Calculated properties

1. Ge2Si in Pmn21, uniaxial [001] strain of -4.5%, laterally clamped: GFN1-xTB (tight binding) strain energy 17.04 meV atom⁻¹, uniaxial stress (tension positive) -5.215 GPa
2. InScO3 in P63/mmc, fixed InGaO3 cell: HSEsol calculated energy band gap 4.52 eV
3. Ta5Nb5Si6 in I-4: GGA-PBE ΔEf -0.65 eV/atom
4. TaV2W3 in Cmmm, [100] axis strained uniaxially by -0.75%: LDA D(E) averaged from about 0.2 eV below to about 0.2 eV above EF 0.763 states/eV per atom, strain energy 0.665 meV atom⁻¹, uniaxial stress (tension positive) -2.045 GPa
5. rhombohedral BiFeO3, +0.75% (0001) biaxial strain: GGA-PBEsol maximum local spin moment 3.621 Bohr magnetons, strain energy 1.110 meV atom⁻¹, half-trace of the in-plane stress tensor (compression negative) 2.247 GPa; vs expt.: unstrained BiFeO3 (R3c): ordered moment 3.75 μB (for Fe)
6. Ga3As2Sb in P2/m: LDA D(E) averaged from about 0.4 eV below to about 0.4 eV above EF 0.508 states/eV per atom
7. AuHgSn8 in C222, [100] axis strained uniaxially by -0.8%: vdW-DF2 cell volume per atom 31.8 Å3/atom
8. CdZnS2 in P-4m2, -1% uniaxial strain along [110]: LDA cell volume per atom 21.2 Å3/atom
9. TaNb2WRu2 in P4mm, +0.75% (110) biaxial strain: r²SCAN D(E) averaged from about 0.2 eV below to about 0.2 eV above EF 0.825 states/eV per atom, strain energy 1.887 meV atom⁻¹, half-trace of the in-plane stress tensor (compression negative) 2.671 GPa
10. InAgTe2 in P-421m: GGA-PBE cell volume per atom 29.9 Å3/atom; vs expt.: InAgTe2 (I-42d): volume 33.02 Å³/atom (diffraction)
11. Ga6Al2P7As in P3m1, +0.75% (0001) biaxial strain: PET-OMat-S (machine-learned potential) strain energy 1.364 meV atom⁻¹, half-trace of the in-plane stress tensor (compression negative) 1.337 GPa
12. Ba2F2ClI in P4mm, uniaxial [110] strain of +1%, laterally clamped: HSE06@PBE calculated energy band gap 5.52 eV